Simulation summary

According to vdW-DF2, orthorhombic europium manganite has a formation energy of -2.7 eV/atom. According to r2SCAN0, triclinic K$_2$B$_4$O$_7$ (potassium tetraborate) [P$\bar{1}$] has a formation energy of -2.6 eV/atom. Experiment gives K2B4O7 (phase not stated) a formation enthalpy of -796.9 kcal/mol, or -2.658 eV/atom (polycrystal, 298 K, solution calorimetry). According to r²SCAN, olivine lithium ferrophosphate has a formation energy of -2.2 eV/atom. Experiment gives LiFePO4 (Pnma) a formation enthalpy of -1616 kJ/mol (high-temperature drop calorimetry). According to r²SCAN, Heusler Mn2VAl [Fm-3m] has a formation energy of -0.4 eV/atom. At the r2SCAN+rVV10 level, cubic Sb$_2$O$_3$ (diantimony trioxide) [Fd$\bar{3}$m] shows a formation energy of -1.4 eV/atom. Experimentally, it has a formation enthalpy of -171 kcal/mol, or -1.48 eV/atom (A (low-temperature solid), 298 K). According to PBE0, Li2BeF4 [R-3] has a formation energy of -3.3 eV/atom. As measured, it has a formation enthalpy of -2255.2 kJ/mol, or -3.3391 eV/atom. At the r2SCAN+rVV10 level, rhombohedral Co$_3$Sn$_2$S$_2$ [R$\bar{3}$m] shows a formation energy of -0.3 eV/atom. According to PBE+D3, monoclinic CsSbS$_2$ [P2$_1$/c] has a formation energy of -0.8 eV/atom. At the revPBE+D3 level, beta-Bi$_2$Mo$_2$O$_9$ (remark: D3 may have made this false) shows a formation energy of -1.7 eV/atom. At the revPBE+D3 level, delta-AuSn [P63/mmc] shows a formation energy of -0.1 eV/atom. Experiment gives AuSn (P63/mmc) a formation enthalpy of -30.5 kJ/mol (at 273 K, by metal solution calorimetry). According to vdW-DF-cx, SrO2 [I4/mmm] has a formation energy of -2.1 eV/atom. In the lab, it shows a formation enthalpy of -640 kJ/mol (298 K). At the PBEsol level, half-Heusler titanium nickel tin [F$\bar{4}$3m] shows a formation energy of -0.6 eV/atom.